Calculations on TiN in P63/mmc (optimized from the NiAs prototype) with GFN1-xTB (tight binding) yield a volume per atom of 9.7 Å^3/atom. In the lab, TiN (Fm-3m) shows a volume of 9.49 Å³/atom (diffraction). Calculations on Ti5Pd in Cmmm (+3% [100] uniaxial strain) with PBEsol yield a volume per atom of 16.0 Å^3/atom. Calculations on Ca4Cu4SbAs3 in I4mm (at p = 20 GPa) with r2SCAN yield a volume per atom of 16.7 Å^3/atom. With MACE-MPA-0 (machine-learned potential), we obtain for MgAs2S6 in C2/m a volume per atom of 23.3 Å^3/atom. Calculations on BaMgAl in I4/mmm (+2% [110] uniaxial strain) with HSEsol yield a volume per atom of 31.5 Å^3/atom. Calculations on ZnPt2In in Pmm2 with MACE-MPA-0 (machine-learned potential) yield a volume per atom of 16.5 Å^3/atom. Calculations on MnPt5 in Cmmm with r2SCAN yield a volume per atom of 15.1 Å^3/atom. With HSE06, we obtain for Zn7Se3Te4 in R3m a volume per atom of 26.5 Å^3/atom.